DFT results

Formula	Space group	System	Method	Result	measured
ZrP2	Pnma	-	r²SCAN+rVV10	formation energy -1.11 eV atom⁻¹	-
AlPS4	P222	-	HSE06+D3	calculated direct band gap 3.89 eV; crystal density 2.14 g/cm^3; signed distance to the hull of all other phases (positive above) 29 meV per atom	-
PdLi2H4	P4_2/mnm	temperature: 600, bands: hse06, doping: 21	Boltzmann transport at a constant relaxation time (r²SCAN's bands fitted to HSE06's, with spin-orbit coupling)	CRTA Seebeck coefficient α at a p-type doping level of 10²¹ cm⁻³ and 600 K 167 μV K⁻¹; hole conductivity effective mass at p = 10²¹ cm⁻³ and 600 K 2.14 m0; Fermi surface complexity factor at a hole concentration of 10²¹ cm⁻³ and 600 K 2.2; maximum p-type power factor at 600 K (τ = 10 fs) 36.6 μW/(cm K²); doping-optimized p-type power factor along the most favorable axis at 600 K for a 10 fs scattering time 48.1 μW/(cm K²); best-to-worst-axis S²σ ratio at 600 K, at the hole concentration that maximizes the best-axis S²σ 2.8	-
In2MgSe4	P2_1/m	-	DFT-r2SCAN	static dielectric constant ε_0 10.1	-
KBr3	R-3m	-	r²SCAN+rVV10	net spin moment 0.00 μB per atom	-
ZnPtRhSc	F-43m	-	DFT-r2SCAN	signed distance to the hull of all other phases (positive above) -6 meV per atom	-
MgNaAs	P4/nmm	-	DFT-r2SCAN	atomic volume 22.7 Å^3/atom	volume = 23.18 Å³/atom (diffraction)
ZnBeRh2	P4/mmm	-	DFT-PBEsol	ρ_ph(300 K) along the most conductive axis 7.58 uOhm cm; electrical resistivity anisotropy ratio (max/min) 1.33; Ziman resistivity ρ_e-ph at T = 77 K 1.20 uOhm cm; phonon-limited (1/ρ)(dρ/dT) at T = 300 K 0.37 % per K; Drude relaxation time at 300 K 11.6 fs; ħω_p (PBEsol) 7.15 eV	-
WSc3C4	Immm	-	DFT-r2SCAN	net spin moment 0.00 μB per atom	-
GaZnY	P-6m2	-	DFT-PBEsol	resistivity of a square wire of width 8 nm at 300 K 43.6 uOhm cm	-
Zr5CuPb3	P63/mcm	-	DFT-r2SCAN	photon-energy span of the hyperbolic band 0.00 eV; chroma C* 3; CIELAB L* 75; a* -2; b* component in CIE L*a*b* color space 3; smallest eigenvalue of the plasma frequency tensor 1.72 eV	-
MoReBC	P3m1	-	DFT-r2SCAN	formation energy -0.15 eV atom⁻¹	-